Simulation summary

TiPt3NiSi3 [Cmm2] by hybrid DFT (HSE06) → density of states within about 0.4 eV of the Fermi level 0.350 states/eV per atom
CuAg2 [P4/nmm], Pd_Ag (13-fold site), 1 out of 16 by SCAN+rVV10 → density of states within about 0.4 eV of the Fermi level 0.279 states/eV per atom
NbAgSe3 [Cmcm] by DFT (PBEsol) → density of states within about 0.4 eV of the Fermi level 0.195 states/eV per atom
rock-salt CrN [Fm-3m] by DFT-LDA (remark: not the ground state) → density of states within about 0.4 eV of the Fermi level 1.044 states/eV per atom, spin polarisation near the Fermi level 30.52 %, largest spin moment on one atom 1.215 μB; vs measured: ordered moment = 2.4 μB (for Cr, in the orthorhombic phase below the Néel point, by neutron diffraction)
Al3GaN2As2 [P3m1] by DFT-LDA → density of states within about 0.4 eV of the Fermi level 0.115 states/eV per atom
Fe4Rh4Ni5 [P-1], neutral Ni-on-Rh antisite, 26-atom cell by WC → density of states within about 0.4 eV of the Fermi level 1.052 states/eV per atom, spin polarisation near the Fermi level -27.15 %, net spin moment of the cell 34.73 μB, largest spin moment on one atom 2.911 μB
Ta2NbV2C5 [R3m], v_V^× (site 1 of 2), 40-atom supercell by DFT (r2SCAN) → density of states within about 0.4 eV of the Fermi level 0.358 states/eV per atom
Co2Ti5 [C2/c], Co_Ti^× (13-fold site), 28-atom supercell by DFT (r2SCAN) (remark: doubtful: the average over energy may be far from the value at the Fermi level itself, and can even change the other way) → density of states within about 0.4 eV of the Fermi level 0.896 states/eV per atom
Rh4Ge3Si [Pm] by hybrid DFT (HSE06) → density of states within about 0.4 eV of the Fermi level 0.275 states/eV per atom
parkerite-type Bi2Ni3Se2 by HSE03 → density of states within about 0.4 eV of the Fermi level 0.251 states/eV per atom
Rh3VLa2As4 [C222], Pb_As (site 2 of 3), 1 out of 12 by DFT (PBEsol) (remark: doubtful: it relaxed to a cell whose proportions differ from the given one's by over 8%) → density of states within about 0.4 eV of the Fermi level 0.580 states/eV per atom, spin polarisation near the Fermi level 13.33 %, net spin moment of the cell 5.069 μB, largest spin moment on one atom 1.550 μB
Ti3WAl2 [P4/mmm] by DFT-LDA → density of states within about 0.4 eV of the Fermi level 0.762 states/eV per atom
Sr2PtPd3Si4 [C222], Ag substituting for Pd (4-fold site), 1 in 9 by GAM → density of states within about 0.4 eV of the Fermi level 0.469 states/eV per atom
Cr3B2 [P4/mbm] by DFT (PBEsol) → density of states within about 0.4 eV of the Fermi level 0.793 states/eV per atom
Sn4Ti5 [P63/mcm], V_Sn^× (9-fold site), 36-atom supercell by HISS → density of states within about 0.4 eV of the Fermi level 0.583 states/eV per atom
Al4Ga3AuBa2 [P-4m2], Sr_Ba, 1 out of 8 by rMS-RPBEl → density of states within about 0.4 eV of the Fermi level 0.334 states/eV per atom
Zn4YMg8 [I4/mmm], Li_Mg (14-fold site), 1 out of 32 by DFT (PBEsol) → density of states within about 0.4 eV of the Fermi level 0.354 states/eV per atom
Ni3TiSi4 [Pmc21], V_Ni^× (8-fold site), 32-atom supercell by hybrid DFT (HSE06) → density of states within about 0.4 eV of the Fermi level 0.303 states/eV per atom
La5Ag2Sn [I4/mcm], Lu substituting for La (12-fold site), 1 in 20 by DFT (PBEsol) → density of states within about 0.4 eV of the Fermi level 1.284 states/eV per atom
ZrFeF6 [Fm-3m], Bi_Zr, 1 out of 4 by DFT (r2SCAN) → density of states within about 0.4 eV of the Fermi level 0.174 states/eV per atom, spin polarisation near the Fermi level -100 %, net spin moment of the cell 17 μB, largest spin moment on one atom 3.731 μB
HfSnSe2Te2 [P-3m1], V substituting for Hf, 1 in 4 by r²SCAN+D3(BJ) (remark: doubtful) → density of states within about 0.4 eV of the Fermi level 0.233 states/eV per atom, net spin moment of the cell 1.912 μB, largest spin moment on one atom 2.013 μB
NiTiSc [P-62m], Nb_Sc, 1 out of 9 by r²SCAN+SOC → density of states within about 0.4 eV of the Fermi level 0.814 states/eV per atom
GaNb6Ti2B7 [Cm], two dopants in close proximity by r²SCAN+rVV10 → density of states within about 0.4 eV of the Fermi level 0.290 states/eV per atom, interaction energy of the pair (negative for attraction) 0.219 eV
Pd3RuSi3Ge [Pm] by revTPSS → density of states within about 0.4 eV of the Fermi level 0.292 states/eV per atom
AuAg2In [P4/mmm], Pb substituting for In, 1 in 8 by DFT (r2SCAN) → density of states within about 0.4 eV of the Fermi level 0.304 states/eV per atom
Pd5HgSe [P4/mmm], neutral Hg vacancy, 28-atom cell by r²SCAN+SOC → density of states within about 0.4 eV of the Fermi level 0.442 states/eV per atom
Ca4GeP [P4/mmm], Cd_Ca, 1 out of 16 by TASK → density of states within about 0.4 eV of the Fermi level 0.350 states/eV per atom
RhRu3Y4 [P4/mmm], V_Rh^×, 32-atom supercell by DFT (PBEsol) → density of states within about 0.4 eV of the Fermi level 0.725 states/eV per atom
YCa3 [P4/nmm], V_Ca^× (site 2 of 3), 32-atom supercell by hybrid DFT (HSE06) → density of states within about 0.4 eV of the Fermi level 0.998 states/eV per atom
Mo6Ti [C2/m] by vdW-DF-C09 → density of states within about 0.4 eV of the Fermi level 0.560 states/eV per atom
Hf3TiC2S2 [P3m1], B substituting for C (next to 3 Hf and 3 Ti), 1 in 8 by DFT (PBEsol) → density of states within about 0.4 eV of the Fermi level 0.218 states/eV per atom
SnNi4Sr2Sb3 [P-4m2], V_Sb^× (4-fold site), 30-atom supercell by DFT (r2SCAN) → density of states within about 0.4 eV of the Fermi level 0.633 states/eV per atom